First-principles data

orthorhombic BaEu2ZnO5 (barium europium zinc oxide) (space group Pnma, No. 62) | revPBE+D3 | net moment: 1.33 μB/atom
β-brass (CuZn) (space group Pm-3m) | revPBE | longitudinal speed of sound: 4.28 km/s | transverse speed of sound: 1.97 km/s | Debye temperature: 242 K; vs expt.: Debye temperature = 299 K
orthorhombic manganese(II) orthosilicate (Mn2SiO4) (space group Pnma, No. 62) | r2SCANh | energy of formation: -2.52 eV/atom; vs expt.: formation enthalpy = -413.5 kcal/mol (tephroite, 298 K)
monoclinic diboron trisulfide (space group P21/c, No. 14) | vdW-DF-cx | theoretical least direct gap: 2.26 eV
eta-AuSn4 (space group Ccce, No. 68) | HSE06 | volume: 25.4 Å³/atom; vs expt.: AuSn4 (Aea2): volume = 24.84 Å³/atom (diffraction)
LuN (space group Fm-3m) | LAK | theoretical least direct gap: 1.23 eV; vs expt.: smallest direct gap = 1.6 eV (optical interband edge)
andradite garnet Ca3Fe2Si3O12 | revTPSS | spin moment of Fe: 3.90 μB
Sr2CuO2Cl2 (space group I4/mmm) | r2SCAN+U | energy of formation: -2.41 eV/atom